Calculated properties

CaMn16O32 (#6) by r2SCAN+U => magnetic moment 0.00 μB/atom
Nd3Ni2Sn7 (#65) by DFT (r2SCAN) (remark: 4f moments left out) => magnetic moment 0.00 μB/atom
YCo9Si4 (#140) by DFT (r2SCAN) => magnetic moment 0.72 μB/atom [measured: net moment = 0.114 μB/atom (roughly, at 2 K, from an Arrott plot of magnetisation, on a polycrystal)]
Nd2Ti3O8Br2 (#60) by r2SCAN+rVV10 (remark: 4f moments left out) => magnetic moment 0.00 μB/atom
Na2Zn2Si2O7 (#40) by DFT (r2SCAN) => magnetic moment 0.00 μB/atom
ZnGaAlO4 (#74) by DFT (r2SCAN) => magnetic moment 0.00 μB/atom
barite (BaSO4) by DFT (r2SCAN) => magnetic moment 0.00 μB/atom
NaSi2N3 (Cmc21) by DFT (r2SCAN) => magnetic moment 0.00 μB/atom
Ni6GaSn (#123) by DFT (r2SCAN) (remark: the magnetic order is undecided) => magnetic moment 0.00 μB/atom
delafossite SmCuO2 by DFT (r2SCAN) (remark: 4f moments left out) => magnetic moment 0.00 μB/atom
BaCu2O2 (#141) by r2SCANh => magnetic moment 0.00 μB/atom
Mn2SiB2 (#65) by DFT (r2SCAN) => magnetic moment 0.00 μB/atom
PbGa2O4 (#40) by DFT (r2SCAN) => magnetic moment 0.00 μB/atom
Ti3C2N (#164) by DFT (r2SCAN) => magnetic moment 0.00 μB/atom
NbZn2Ga (P4/mmm) by DFT (r2SCAN) => magnetic moment 0.00 μB/atom
SiTe2 (P21/c) by r2SCAN+rVV10 => magnetic moment 0.00 μB/atom
BaSr2Y2Cu2PtO10 (#8) by r2SCAN+U+rVV10 => magnetic moment 0.00 μB/atom
ikunolite (Bi4S3) by r2SCAN+rVV10 => magnetic moment 0.00 μB/atom
Pb8Te (#139) by DFT (r2SCAN) => magnetic moment 0.00 μB/atom
Al2CTe (#122) by DFT (r2SCAN) => magnetic moment 0.00 μB/atom
Fe2NiB (#82) by DFT (r2SCAN) => magnetic moment 1.38 μB/atom
CrCl2F (#12) by r2SCAN+rVV10 (remark: the magnetic order is undecided) => magnetic moment 0.75 μB/atom
Pb4Ti2Sb2O13 (P1) by r2SCAN+rVV10 => magnetic moment 0.00 μB/atom
SrCaO2 (#123) by DFT (r2SCAN) => magnetic moment 0.00 μB/atom
Sn5W8O22 (#176) by r2SCAN+U => magnetic moment 0.00 μB/atom
Sc2MgH2 (#139) by DFT (r2SCAN) => magnetic moment 0.00 μB/atom
Cd2Si2Sb3P (#5) by hybrid DFT (HSE06) => magnetic moment 0.00 μB/atom
Mg2RuO4 (#91) by DFT (r2SCAN) => magnetic moment 0.00 μB/atom
Ti3AlC4 (Pm-3m) by DFT (r2SCAN) => magnetic moment 0.00 μB/atom
La2Ni2Ge (#71) by DFT (r2SCAN) => magnetic moment 0.00 μB/atom
ZrTi2O (#65) by DFT (r2SCAN) => magnetic moment 0.00 μB/atom
C4P2F12 (#2) by r2SCAN+rVV10 => magnetic moment 0.00 μB/atom